Calculated properties

Calculations on Sr2SnTiO6 (No. 25) with DFT (PBE) yield a density of 5.516 g/cm³, a mean distance to the nearest neighbour of 2.109 Å, a lattice constant a of 4.032 Å, a lattice constant b of 8.014 Å, a lattice constant c of 4.079 Å and a mean distance from the Sr site to its 8 nearest neighbours of 2.806 Å.

Calculations on In2SeS (P-3m1) with r2SCAN+D3(BJ) yield a theoretical smallest direct gap of 0.963 eV.

Measurements on AlCu (η, C2/m) find a density of 5.31 g/cm³. Calculations on AlCu (P4/mmm) with DFT (PBE) yield a density of 5.540 g/cm³ and a mean distance to the nearest neighbour of 2.627 Å.

With DFT (PBEsol), we obtain for FeCoO2 (No. 164) a density of states within about 0.4 eV of the Fermi level of 1.057 states/eV per atom, a spin polarisation near the Fermi level of -69.03 %, a largest spin moment on one atom of 3.621 μB and an energy relative to the P3m1 order of 4.861 meV/atom.

Calculations on Fe2CoNi (No. 123) with WC yield a density of states within about 0.2 eV of the Fermi level of 1.217 states/eV per atom, a spin polarisation near the Fermi level of -74.33 % and a largest spin moment on one atom of 2.734 μB.

Calculations on AuAlTe2 (P-6m2) with PBE+D3(BJ) yield a formation energy of 0.17 eV/atom.

Calculations on ThNi2 (No. 227) with SevenNet-0 (machine-learned potential) (remark: without LO-TO splitting) yield a highest zone-center phonon frequency of 203 cm-1.

With rev-vdW-DF2, we obtain for ordered Ge0.5Si0.5C (No. 187) an elastic constant C13 of 3.31 GPa, an elastic constant C33 of 27.37 GPa, an elastic constant C44 of 7.44 GPa and a Poisson's ratio (Hill average) of 0.247.

Calculations on TiIrCo2 (No. 123) ((110) biaxial strain, ε = -1%) with optB88-vdW yield a density of states within about 0.2 eV of the Fermi level of 1.067 states/eV per atom and a mean Fermi velocity of 3.131 10⁵ m/s.

When ScMn6Ge6 (P6/mmm) is measured, the volume is 14.33 Å³/atom (diffraction). Calculations on ScMn6Ge6 (No. 191) with DFT (PBE) yield a volume of 14.2 Å³/atom.

With r2SCAN meta-GGA, we obtain for Na4HgP2 (No. 166) a static dielectric constant of 8.7.

Calculations on CdZn3Se2Te2 (No. 6) ((001) biaxial strain, ε = +2.4%) with BLYP+D3 yield a theoretical band gap of 0.59 eV.

With DFT (PBE), we obtain for MnCoTe2S2 (No. 6) ((001) biaxial strain, ε = +3.6%) (remark: doubtful) a density of states within about 0.2 eV of the Fermi level of 0.655 states/eV per atom, a spin polarisation near the Fermi level of 14.33 %, a largest spin moment on one atom of 2.795 μB, an energy relative to the unstrained cell of 18.75 meV/atom and a mean in-plane stress, positive in tension of 4.205 GPa.

Measurements on Gd2O3 (C-type cubic, Ia-3) find a bulk modulus of 118 GPa (Birch-Murnaghan fit with B0' = 13.9, high-pressure XRD). With CHGNet 0.3.0 (machine-learned potential), we obtain for A-type Gd2O3 a bulk modulus of 150 GPa.

Calculations on Li2TeO3 (No. 35) with HSE06@PBE yield a theoretical band gap of 3.68 eV.

Calculations on Ru2PtNi2Si10 (No. 160) with PET-OMat-S (machine-learned potential) yield a lowest optical phonon at the zone centre (negative if imaginary) of 41.16 cm⁻¹.

Calculations on Pb2Si (Imm2) (-0.75% uniaxial strain along [100]) with MACE-MPA-0 (machine-learned potential) yield a volume of 33.7 Å³/atom.

Calculations on HfPtS4 (No. 10) (-1.6% axial strain in the [001] direction) with MACE-MPA-0+D3(BJ) (machine-learned potential) yield an energy relative to the unstrained cell of 1.375 meV/atom and a uniaxial stress, positive in tension of -1.408 GPa.

With rigid-ion Morse (force field), we obtain for ZnO (P63/mmc) (remark: doubtful: it includes the strain energy of another functional's geometry) an energy relative to the wurtzite structure of 338.7 meV/atom.

Experimentally, Al2Cu (I4/mcm) has a formation enthalpy of -9.75 kcal/mol (298 K). With rSCAN, we obtain for fluorite-type Al2Cu (No. 225) a formation energy of -0.21 eV/atom.

Calculations on TaMoS3Se (No. 156) with r2SCAN+rVV10 yield a density of states within about 0.2 eV of the Fermi level of 0.407 states/eV per atom.

Calculations on anatase HfO2 (under biaxial strain of +1% in the (001) plane, other dimensions fixed) with vdW-DF yield a mean electron effective mass of 0.64 m_e.

Calculations on WIrO6 (No. 123) (-2.4% axial strain in the [001] direction) with PET-OMat-S (machine-learned potential) yield a volume of 13.7 Å³/atom.

With DFT-LDA, we obtain for Li3Os3PdO8 (No. 166) a density of states within about 0.4 eV of the Fermi level of 0.600 states/eV per atom, a spin polarisation near the Fermi level of -13.12 % and a largest spin moment on one atom of 0.902 μB.

Calculations on AgLiCu2Te2 (No. 164) with DFT (PBE) yield a lowest optical phonon at the zone centre (negative if imaginary) of 39.26 cm⁻¹.

With DFT (PBE), we obtain for a sheet of Mo3S5Te (strained +0.5% along both in-plane axes) a mean electron effective mass of 0.48 m_e.

With EAM (force field), we obtain for TiW3 (No. 12) (+1% axial strain in the [010] direction) a volume of 16.3 Å³/atom.

Calculations on Ga4PAsSb2 (No. 1) with DFT (PBE) yield a volume of 26.0 Å³/atom.

With PET-OMat-S (machine-learned potential), we obtain for GeNbCSn (No. 25) (remark: doubtful: it relaxed to a cell whose proportions differ from the given one's by over 8%) a formation energy of 0.50 eV/atom.

With SevenNet-l3i5 (machine-learned potential), we obtain for ErNbO4 (I-4m2) (+1% biaxial strain in the (001) plane) an energy relative to the unstrained cell of 2.249 meV/atom and a mean in-plane stress, positive in tension of 2.410 GPa.

As measured, SiO2 (P6222) has a volume of 13.23 Å³/atom (diffraction). Calculations on high quartz (SiO2) with AM05 yield a volume of 13.8 Å³/atom.

Calculations on ordered Ge0.2Si0.8C (No. 8) with GFN1-xTB (tight binding) yield a hole mass (harmonic mean over directions) of 0.699 m_e, a shear modulus (Hill average) of 131.6 GPa, a Young's modulus (Hill average) of 322.8 GPa, a Poisson's ratio (Hill average) of 0.226 and a Vickers hardness (empirical estimate) of 19.87 GPa.